DFT results

- Ca2 Cr2 Cs1 H11 in I4/mmm, no. 139: DFT-HSE06 calculated Eg^dir 4.50 eV
- Cu2NpIrO8 in Cmmm: r2SCAN+U calculated Eg^dir 0.19 eV, calculated energy gap including spin-orbit interaction 0.08 eV
- Ru2Br5Cl in Amm2: DFT-HSE06 calculated Eg^dir 1.21 eV, calculated energy gap including spin-orbit interaction 0.91 eV, calculated min. direct gap (incl. SOC) 1.17 eV
- P4N4F8 in P21/c: DFT-HSE06 calculated Eg^dir 7.37 eV, calculated energy gap including spin-orbit interaction 7.11 eV
- O13 Se3 Sr2 V2 in P2_1/c, no. 14: DFT-HSE06 calculated Eg^dir 4.04 eV, calculated energy gap including spin-orbit interaction 3.99 eV; vs measured: band gap 2.96 eV (powder, UV-vis diffuse reflectance)
- SiSe2 in P21/c: DFT-HSE06 calculated Eg^dir 3.34 eV, calculated energy gap including spin-orbit interaction 3.11 eV; vs measured: SiSe2 (phase not stated): band gap 2.4 eV
- Pr1 Se6 Tl3 Tm2 in C2/m, no. 12: DFT-HSE06 (remark: 4f levels left out) calculated Eg^dir 2.00 eV, calculated energy gap including spin-orbit interaction 1.64 eV, calculated min. direct gap (incl. SOC) 1.85 eV
- RbCuUS4 in P-1: DFT-r2SCAN calculated Eg^dir 0.63 eV, calculated energy gap including spin-orbit interaction 0.45 eV
- Ag2 Cl6 K1 Pu1 in R-3, no. 148: DFT-HSE06 calculated Eg^dir 3.52 eV
- Br3 I1 Os1 in Cc, no. 9: DFT-HSE06 calculated Eg^dir 0.99 eV
- Cu1 F6 Ta1 in R-3, no. 148: DFT-HSE06 calculated Eg^dir 2.85 eV, calculated energy gap including spin-orbit interaction 2.69 eV, calculated min. direct gap (incl. SOC) 2.71 eV
- F5 Ir1 Rb1 in C2/c, no. 15: DFT-HSE06 calculated Eg^dir 2.49 eV
- Fe2 Gd1 Mg1 O6 in P1, no. 1: r2SCAN+U calculated Eg^dir 0.39 eV
- Ba3CdU2S9 in P-3m1: DFT-HSE06 calculated Eg^dir 2.02 eV
- Se1 Sn1 in I4mm, no. 107: DFT-HSE06 calculated Eg^dir 0.29 eV, calculated energy gap including spin-orbit interaction 0.09 eV, calculated min. direct gap (incl. SOC) 0.09 eV; vs measured: Se1 Sn1 (orthorhombic GeS type, Pnma): band gap 0.9 eV; Se1 Sn1 (orthorhombic, Pnma): smallest direct gap 1.2 eV (300 K)
- Mn1 Te1 in Pnma, no. 62: DFT-HSE06 calculated Eg^dir 2.80 eV, calculated energy gap including spin-orbit interaction 2.64 eV; vs measured: Mn1 Te1 (NiAs type, P63/mmc): smallest direct gap 1.3 eV (approximate), band gap 1.27 eV
- C1 N4 Th2 in I4/mmm, no. 139: DFT-HSE06 calculated Eg^dir 2.35 eV, calculated energy gap including spin-orbit interaction 2.13 eV, calculated min. direct gap (incl. SOC) 2.23 eV
- Fe1 Ni1 O3 in R3, no. 146: r2SCAN+U calculated Eg^dir 0.73 eV
- Cs2KNpF6 in R-3m: r2SCAN+U calculated Eg^dir 1.68 eV, calculated energy gap including spin-orbit interaction 1.41 eV
- C12H7NO3 in P-1, no. 2: DFT-HSE06 calculated Eg^dir 2.95 eV, calculated energy gap including spin-orbit interaction 2.87 eV
- Ag2 Au1 F8 Tl1 in P-1, no. 2: DFT-r2SCAN calculated Eg^dir 1.03 eV, calculated energy gap including spin-orbit interaction 0.99 eV
- C10H16O10Zn in P-1: DFT-HSE06 calculated Eg^dir 4.25 eV, calculated energy gap including spin-orbit interaction 4.18 eV
- Tl2PdBrCl3 in Amm2: DFT-HSE06 calculated Eg^dir 2.49 eV, calculated energy gap including spin-orbit interaction 1.71 eV, calculated min. direct gap (incl. SOC) 2.45 eV
- Rb2MoOF5 in I4mm: r2SCAN+U calculated Eg^dir 2.76 eV
- InB3O6 in C2: DFT-HSE06 calculated Eg^dir 5.59 eV, calculated energy gap including spin-orbit interaction 5.28 eV
- Li1 Lu1 Se2 in R-3m, no. 166: DFT-HSE06 calculated Eg^dir 3.88 eV, calculated energy gap including spin-orbit interaction 2.37 eV, calculated min. direct gap (incl. SOC) 3.77 eV
- YBiO2S in P21/m: DFT-HSE06 calculated Eg^dir 3.58 eV, calculated energy gap including spin-orbit interaction 2.72 eV, calculated min. direct gap (incl. SOC) 3.10 eV
- Br3 Cs1 Tl1 in R-3, no. 148: DFT-HSE06 calculated Eg^dir 1.65 eV, calculated energy gap including spin-orbit interaction 1.01 eV, calculated min. direct gap (incl. SOC) 1.63 eV
- Mn1 O4 W1 in Cmcm, no. 63: DFT-HSE06 calculated Eg^dir 4.69 eV, calculated energy gap including spin-orbit interaction 4.58 eV
- Cl in Cmce: DFT-HSE06 calculated Eg^dir 3.80 eV, calculated energy gap including spin-orbit interaction 3.80 eV
- In2Te2S in Imm2: GW (G₀W₀@r2SCAN) calculated Eg^dir 2.05 eV, VBM quasiparticle weight Z 0.77, Z factor at the conduction band edge 0.79, calculated energy gap including spin-orbit interaction 1.88 eV, calculated min. direct gap (incl. SOC) 1.88 eV
- Pr2O2IBr in P4mm: DFT-HSE06 (remark: 4f levels left out) calculated Eg^dir 4.89 eV, calculated energy gap including spin-orbit interaction 4.54 eV, calculated min. direct gap (incl. SOC) 4.58 eV